DFT results

| formula | space group | system | functional | remark | result | experiment |
|---|---|---|---|---|---|---|
| rhombohedral CdZn3Se2Te2 | R3m, #160 | - | r2SCAN | - | calculated bandgap energy 0.5 eV | - |
| trigonal HfTi3Si2C6 | P3m1, #156 | - | PBEsol | doubtful | εs 25 | - |
| tetragonal BeZnTe2 | I-42d, #122 | - | PBEsol | - | effective mass of electrons 0.34 m₀ | - |
| YAlSi2 | P-3m1 | - | SevenNet-l3i5 (machine-learned potential) | - | compression modulus 81 GPa | - |
| tetragonal Mg2ZnO3 | I4/mmm, #139 | uniaxial strain ∥ [001]: -1.6% | TM | - | calculated smallest direct gap 3.528 eV | - |
| tetragonal gallium monoarsenide | P42/mnm, #136 | - | LAK | - | atomic volume 25 A^3/atom | GaAs (F-43m): volume 22.59 Å³/atom (diffraction) |
| monoclinic K2LaYO4 | P2/m, #10 | - | HSE06 | - | calculated bandgap energy 5.1 eV | - |
| monoclinic AlGa3PAsSb2 | Pm, #6 | - | r2SCAN | - | reciprocal of the direction-averaged inverse hole effective mass 0.126 m₀; max. Γ phonon freq. (computed cell) 381.9 cm⁻¹; E_mix (ref. Ga4PAsSb2 and Al4PAsSb2, both Amm2) 2.492 meV atom⁻¹ | - |
| tetragonal AgCuCdSiTe4 | I-4, #82 | (110) plane strained biaxially by +1% | PBEsol | without LO-TO splitting | highest phonon wavenumber at q = 0 (without LO–TO splitting) 339 cm⁻¹ | - |
| CaAuB | P-6m2 | - | LDA | without LO-TO splitting | highest phonon wavenumber at q = 0 (without LO–TO splitting) 427 cm⁻¹ | - |
| monoclinic GaPS2Se2 | C2, #5 | fixed InPS2Se2 cell | r2SCAN+D3(BJ) | - | wavenumber of the lowest-lying optical phonon at the Brillouin zone centre (negative if imaginary) 59.46 cm⁻¹; relative permittivity εr (electronic contribution, averaged over directions) 5.551; mean long-wavelength refractive index 2.356 | - |
| tetragonal HfZrCN | P4/mmm, #123 | - | r2SCAN | - | density of electronic states g(E) within roughly 0.2 eV on either side of the Fermi level 0.222 states/eV per atom; mean magnitude of the group velocity on the Fermi surface 9.081 10⁵ m/s; Hill shear modulus 197.8 GPa; Young's modulus (Voigt–Reuss–Hill average) 473.6 GPa; elastic tensor component C11 514.1 GPa; elastic tensor component C12 149.3 GPa | - |
| orthorhombic TaWRu3 | Cmcm, #63 | - | r2SCAN+SOC | - | density of electronic states g(E) within roughly 0.2 eV on either side of the Fermi level 0.646 states/eV per atom | - |
| rhombohedral LaAuO2 | R-3m, #166 | (0001) plane strained biaxially by +1% | HSE06 | - | calculated smallest direct gap 3.773 eV; E_strain 1.972 meV atom⁻¹; mean biaxial stress (tension positive) 1.616 GPa | - |
| monoclinic SnSeS4 | P2/m, #10 | pressure: 8 GPa | optB88-vdW | without LO-TO splitting | highest phonon wavenumber at q = 0 (without LO–TO splitting) 341 cm⁻¹ | - |
| GaB3As3P | P3m1 | - | MS1 | - | formation energy -0.1 eV atom⁻¹ | - |
| cubic NbPtCuAl | F-43m, #216 | - | r2SCAN | - | formation energy -0.5 eV atom⁻¹ | - |
| tetragonal Ga3P2Sb | I-4m2, #119 | - | HSE06 | - | calculated smallest direct gap 1.236 eV | Ga3P2Sb (alloy, F-43m): band gap 1.65 eV (film) |
| tetragonal Ti2NbFe2Pd | I4/mmm, #139 | - | r2SCAN | doubtful: the cells may be in different spin or electronic states, so their differences needn't come from the stated change | E_mix (ref. Ti3Fe2Pd and Nb3Fe2Pd, both P4/mmm) 16.57 meV atom⁻¹ | - |
| orthorhombic cobalt phosphosulphide | Pmn21, #31 | uniaxial strain ∥ [100]: +1% | HSE06 | - | wavenumber of the lowest-lying optical phonon at the Brillouin zone centre (negative if imaginary) 204.1 cm⁻¹ | - |
| tetragonal AgScTe2 | P-4m2, #115 | - | HSE06 | - | calculated smallest direct gap 2.607 eV | - |
| rhombohedral RbLi2Sb | R-3m, #166 | - | AM05 | - | calculated smallest direct gap 0.590 eV | - |
| rhombohedral CsBrF2 | R-3m, #166 | (0001) plane strained biaxially by -1.5% | AM05 | - | atomic volume 24 A^3/atom | - |
| tetragonal OI2 | I41/amd, #141 | - | r2SCAN+D3(BJ) | without LO-TO splitting | highest phonon wavenumber at q = 0 (without LO–TO splitting) 434 cm⁻¹ | - |